Simulation summary

crystal & symmetry & system & measured & functional & remark & result \\
\hline
Nb5WCo4 & P4/mmm & uniaxial strain ∥ [001]: +1.5% & - & HSE06 & - & electronic density of states near the Fermi level (within about 0.2 eV) 0.692 states/eV per atom; energy relative to the unstrained structure 3.452 meV atom⁻¹; σ_uniaxial (tensile > 0) 4.946 GPa \\
Cr3Si-type Nb3Pt & - & -2% (110) biaxial strain & - & PBEsol & - & electronic density of states near the Fermi level (within about 0.2 eV) 1.200 states/eV per atom; energy relative to the unstrained structure 14.82 meV atom⁻¹; average in-plane normal stress (+ tensile, − compressive) -7.338 GPa \\
SrRu2Pb2 & I4/mmm & on the lattice of SrRu2Ge2 & - & TM & - & electronic density of states near the Fermi level (within about 0.2 eV) 0.540 states/eV per atom \\
Ga3BN3P & Cm & in the Al3BN3P lattice & - & PBEsol & - & electronic density of states near the Fermi level (within about 0.2 eV) 0.039 states/eV per atom \\
Sr3ScPt4 & P4/mmm & - & - & HSE03 & doubtful & electronic density of states near the Fermi level (within about 0.2 eV) 0.337 states/eV per atom \\
cubic Heusler Mn3Ga & - & - & Mn3Ga (I4/mmm): ordered moment 2 μB (powder, for Mn, neutron diffraction) & HISS & - & electronic density of states near the Fermi level (within about 0.2 eV) 0.278 states/eV per atom; DOS spin polarization near EF -6.51 %; largest local spin magnetic moment μ_spin 4.613 μ_B \\
TiRuPt2Si5 & P3m1 & uniaxial strain ∥ [0001]: +1.5% & - & LAK & - & electronic density of states near the Fermi level (within about 0.2 eV) 0.324 states/eV per atom \\
TaNbCo5Ni & P4/mmm & - & - & r²SCAN & - & electronic density of states near the Fermi level (within about 0.2 eV) 0.825 states/eV per atom \\
Al2GaP2As & I4mm & - & - & rMS-RPBEl & - & electronic density of states near the Fermi level (within about 0.2 eV) 0.396 states/eV per atom \\
LaNiCd & P-62m & - & - & vdW-DF2 & - & electronic density of states near the Fermi level (within about 0.2 eV) 0.826 states/eV per atom \\
Y4PtAl3 & Pmm2 & -4.5% equibiaxial strain in (010), other strain components zero & - & LDA & - & electronic density of states near the Fermi level (within about 0.2 eV) 0.890 states/eV per atom \\
Au3Ni4In2 & C2/m & - & - & AM05 & - & electronic density of states near the Fermi level (within about 0.2 eV) 0.532 states/eV per atom \\
CuBr2 & I-42d & - & - & SCAN & - & electronic density of states near the Fermi level (within about 0.2 eV) 1.409 states/eV per atom \\
MoPtPdCu & F-43m & - & - & r²SCAN & - & electronic density of states near the Fermi level (within about 0.2 eV) 1.054 states/eV per atom; mean carrier speed at the Fermi energy 2.389 10⁵ m/s \\
Y2TiIrSi2 & P-4m2 & in the Y2TiCoSi2 lattice & - & r²SCAN & - & electronic density of states near the Fermi level (within about 0.2 eV) 1.075 states/eV per atom \\
Ta2WSiC4 & P3m1 & +2.25% (0001) biaxial strain & - & PBEsol & - & electronic density of states near the Fermi level (within about 0.2 eV) 0.511 states/eV per atom; energy relative to the unstrained structure 10.81 meV atom⁻¹; average in-plane normal stress (+ tensile, − compressive) 5.917 GPa \\